Computed values

At the HSE06 level, lead indium sulfide (Pb3In2S6) [C2/m, No. 12] shows a theoretical least direct gap of 1.44 eV.
At the HSE06 level, InAsSe [Pnma] shows a theoretical least direct gap of 1.27 eV.
According to HSE06, beryllium aluminum oxide (BeAl10O16) [R3m, No. 160] has a theoretical least direct gap of 6.41 eV.
At the HSE06 level, cesium silver tantalum telluride (CsAg2TaTe4) [Ama2, No. 40] shows a theoretical least direct gap of 2.02 eV and a theoretical band gap with spin-orbit coupling of 1.89 eV.
According to HSE06, magnesium titanium nitride (MgTiN2) [I41/amd, No. 141] has a theoretical least direct gap of 0.75 eV.
According to HSE06, mercury zinc telluride (HgZnTe2) [R3m, No. 160] has a theoretical least direct gap of 0.77 eV, a density of 6.74 g/cm³ and an energy above competing phases of 19 meV/atom.
According to HSE06, IrPTe [P213, No. 198] has a theoretical least direct gap of 2.23 eV.
According to r2SCAN, AlBO3 [Cmcm, No. 63] has a theoretical least direct gap of 5.87 eV.
At the HSE06 level, zinc lead phosphide (ZnPbP8) [P21/m, No. 11] shows a theoretical least direct gap of 0.59 eV.
According to HSEsol, AgAuI2 [C2/c] has a theoretical least direct gap of 3.09 eV, a theoretical band gap with spin-orbit coupling of 2.59 eV, a density of 7.11 g/cm³ and an energy above competing phases of 47 meV/atom.
At the HSE06 level, NiGa12O19 [C2/m] shows a theoretical least direct gap of 3.01 eV and a theoretical band gap with spin-orbit coupling of 3.00 eV.
At the HSE06 level, Cs4ZnSnBi2Te2 [C2, No. 5] shows a theoretical least direct gap of 1.33 eV, a theoretical band gap with spin-orbit coupling of 1.06 eV, a density of 4.86 g/cm³ and an energy above competing phases of 71 meV/atom.
According to r2SCAN, BaFe2OS2 [Pmmn] has a theoretical least direct gap of 0.58 eV.
According to HSE06, CaPb4Te5 [I4/m] has a theoretical least direct gap of 1.69 eV.
According to HSE06, magnesium platinum oxide (MgPt3O6) [Cmmm, No. 65] has a theoretical least direct gap of 1.37 eV.
At the HSE06 level, (SF3)(BF4) [F23, No. 196] shows a theoretical least direct gap of 7.15 eV.
At the HSE06 level, ZnSeO4 [I-4, No. 82] shows a theoretical least direct gap of 5.77 eV and a theoretical band gap with spin-orbit coupling of 5.31 eV.
According to HSE06, potassium aluminum telluride (KAlTe2) [I-42d, No. 122] has a theoretical least direct gap of 2.94 eV and a theoretical band gap with spin-orbit coupling of 2.80 eV.
At the r²SCAN+U level, LaTiSbO6 [P6322, No. 182] shows a theoretical least direct gap of 3.76 eV.
At the HSE06 level, TeSeO4 [P42/m, No. 84] shows a theoretical least direct gap of 4.87 eV and a theoretical band gap with spin-orbit coupling of 4.77 eV.
At the HSE06 level, copper oxide (Cu2O) [P6422, No. 181] shows a theoretical least direct gap of 0.60 eV. As measured, Cu2O (cuprite, Pn-3m) has a band gap of 2.17 eV.
According to HSE06+D3, (S12)(CO2) [P-1] has a theoretical least direct gap of 3.53 eV, a density of 2.03 g/cm³ and an energy above competing phases of 24 meV/atom.
According to r²SCAN+rVV10, Na3VOS3 [R3m, No. 160] has a theoretical least direct gap of 1.92 eV.
At the HSE06 level, MgZnB24C4 [Imm2, No. 44] shows a theoretical least direct gap of 2.36 eV.